DFT results

GGA-PBE run on Mg2Si [Fm-3m] finished: isotropic shear modulus = 45.6 GPa, E (polycrystalline average) = 107 GPa, Poisson's ratio (polycrystalline average) = 0.171, elastic tensor component C11 = 116 GPa, elastic tensor component C12 = 23.1 GPa, elastic tensor component C13 = 23.1 GPa [lab value: shear modulus 47.6 GPa (Voigt average from measured stiffnesses), Young's modulus 110 GPa (resonant ultrasound), Poisson's ratio 0.18, C11 121 GPa (single crystal, 298 K, adiabatic), C12 22 GPa (single crystal, 298 K, adiabatic)]
r²SCAN+D4 run on YRh2 [Fd-3m] finished: cell parameter a = 7.475 Å [lab value: a = 7.459 Å (diffraction)]
PBE+D3 run on kalininite (ZnCr2S4) (remark: D3 may have made this false; in its own antiferromagnetic order) finished: net magnetic moment μ = 0.00 μB per atom [lab value: saturation moment per atom 0.8571 μB (single crystal, in a saturating field, 1.5 K, pulsed-field magnetisation)]
PET-OMat (a learned potential that was trained on PBE), at its own relaxed structure and not DFT's run on Pd3Pb [Pm-3m] finished: cell volume per atom = 17.4 Å^3/atom [lab value: volume 16.16 Å³/atom (diffraction)]